DFT results

compound  space group  system  theory  remark  ω_max(Γ) [cm^-1]  measured
KBrF2  P63/mmc  on the lattice of RbBrF2  HSE06 hybrid DFT  without LO-TO splitting  500  -
Ca₂Rh₃Zn  R3̄m  -  DFT (PBEsol)  without LO-TO splitting  266  -
GaRu₂Sc₃  P4/mmm  -  PET-OMat-S (machine-learned potential)  without LO-TO splitting  288  -
Al₄CoPt₂  R3̄m  -  MACE-MPA-0 (machine-learned potential)  without LO-TO splitting  325  -
cubic antiperovskite Ca₃GeO  Pm3̄m  uniaxial strain ε = +1.5% along [001]  r2SCAN meta-GGA  without LO-TO splitting  351  -
MgSe₂Te₄Zn₅  P3m1  -  PET-OMAD-S (machine-learned potential)  without LO-TO splitting  274  -
B₂PSb  R3m  uniaxial strain ε = +2% along [112̄0]  r2SCAN meta-GGA  without LO-TO splitting  779  -
HgMg₄O₅  I4/m  -  HSE06 hybrid DFT  without LO-TO splitting  604  -
Pt2CuAl4  P4/mmm  -  PET-MAD-S 1.6 (machine-learned potential)  without LO-TO splitting  344  -
CsCuC2  P4/mmm  -  LDA+SOC  without LO-TO splitting  1983  CsCuC2 (P42/mmc): highest zone-centre phonon = 1945 cm⁻¹ (powder, Raman)
CdS₃TeZn₃  Cm  uniaxial strain ε = +3% along [100]  PET-OMAD-S (machine-learned potential)  without LO-TO splitting  297  -
CsRb2At3  P-3m1  +1% biaxial strain in the (0001) plane, other dimensions held  r2SCAN meta-GGA  without LO-TO splitting  78  -